Calculations on the (001) surface of rock-salt HfC (16.3 Å film) with DFT (PBEsol) (remark: doubtful: it includes the strain energy of another functional's geometry) yield a surface energy of 1.99 J/m2. As measured, HfC (phase not stated) has a mean surface energy of 1.825 J/m² (1773 K, multiphase equilibrium). With hybrid DFT (HSE06), we obtain for the (111) surface of β-PbF2 (3.5 Å film) an ionization energy of 7.92 eV. Calculations on the (11-20) surface of CuInSSe (P3m1) (6.0 Å film) with MS2 yield an ionization energy of 5.07 eV. Calculations on the (10-10) surface of AuCuSn2 (#164) (14.9 Å film) with rev-vdW-DF2 yield a density of states within about 0.2 eV of the Fermi level of 0.415 states/eV per atom. With DFT (PBEsol), we obtain for β-Sb2O3 a volume of 16.5 Å³/atom. When Sb2O3 (Pccn) is measured, the volume is 16.50 Å³/atom (diffraction). Calculations on CoCu (#12) with DFT (PBE) yield a density of states within about 0.2 eV of the Fermi level of 0.977 states/eV per atom, a mean Fermi velocity of 2.651 10⁵ m/s, a spin polarisation near the Fermi level of -63.94 % and a largest spin moment on one atom of 1.626 μB. Calculations on Hf4Sc2FeSb2 (Amm2) with MACE-MPA-0 (machine-learned potential) yield a highest zone-centre vibration of the computed cell of 204.6 cm⁻¹ and an energy of mixing from Sc6FeSb2 and Hf6FeSb2 in the P-62m structure of 79.01 meV/atom. With DFT (LDA), we obtain for an isolated sheet of C (#166) (4 layers) a cleavage energy of 0.21 J/m2. Calculations on the (110) surface of beta-SrSi2 (#141) (4.7 Å film) with DFT (PBEsol) yield a density of states within about 0.2 eV of the Fermi level of 0.357 states/eV per atom. With PBE0@PBE, we obtain for an isolated sheet of 2H-WS2 (3 layers) a calculated band gap of 2.41 eV. Experimentally, WS2 (trilayer, P63/mmc) has an optical gap of 1.53 eV (few layers, 3 layers, photoluminescence). With optB88-vdW, we obtain for SnGeSe2S2 (#10) an energy of mixing from SnGeSe4 and SnGeS4 in the P2/m structure of 0.366 meV/atom. Calculations on the (110) surface of RuCoZnGe (#216) (4.1 Å film) with DFT (PBE) yield a work function of 4.39 eV. Calculations on TlInHfZrO6 (Cm) with DFT (r2SCAN) (remark: doubtful: it includes the strain energy of another functional's geometry) yield an energy of mixing from TlInZr2O6 and TlInHf2O6 in the Amm2 structure of -0.285 meV/atom. With MACE-MPA-0 (machine-learned potential), we obtain for WFeCo2P2 (Pmn21) a lowest optical phonon at the zone centre (negative if imaginary) of 89.66 cm⁻¹. Calculations on a film, in (001) orientation, of FeS2 (about 8 Å thick) with DFT (r2SCAN) yield a calculated smallest direct gap of 0.973 eV. With DFT (PBE), we obtain for AlInNAs (#156) a lattice constant a of 3.805 Å, a lattice constant c of 6.187 Å, a density of 4.939 g/cm³, a mean distance to the nearest neighbour of 2.118 Å, a mean distance from Al to its nearest neighbour of 1.884 Å and a mean distance from In to its nearest neighbour of 2.290 Å.